DFT results

phonons at Γ and the response to a field (r²SCAN) predicts that cubic Mg2Ge has an AMSET input static dielectric constant ε0 of 19.6 and a ħω_po of 33 meV.
DFT-HSE06 gives Ge(TeO3)2 [P21/c] a lattice contribution to the thermal conductivity at 300 K, maximum over all directions (Boltzmann transport, HSE06) of 10.71 W/(m K).
r²SCAN+rVV10 predicts that BaIn [Cmcm, no. 63] has a ΔEf of -0.56 eV atom⁻¹.
DFT-HSE06 predicts that Cs10Mo6N15 [R-3c, no. 167] has a ΔEf of -0.40 eV atom⁻¹.
In experiments on MgCO3 (R-3c), the highest zone-centre phonon is 1446 cm⁻¹ (single crystal, Raman). DFT-r2SCAN predicts that magnesite (MgCO3) [R-3c, no. 167] (remark: without LO-TO splitting) has a highest-frequency Γ mode without LO–TO splitting of 1458 cm-1.
linear response in r²SCAN gives Sc2Zn [I4/mmm, no. 139] an electron-phonon coupling strength from r²SCAN with any correction for spin-orbit interaction of 0.42.
linear response in LDA predicts that Y8C3N [R-3m] has a highest Stoner factor of 1.08.
DFT-r2SCAN predicts that Co2Pt3 [I4/mmm, no. 139] has a Fermi velocity (RMS average) of 5.85 10⁵ m/s, a plasma frequency for light polarized along a of 7.23 eV, a plasma energy along the b direction of 7.23 eV and a plasma energy along the c direction of 5.12 eV.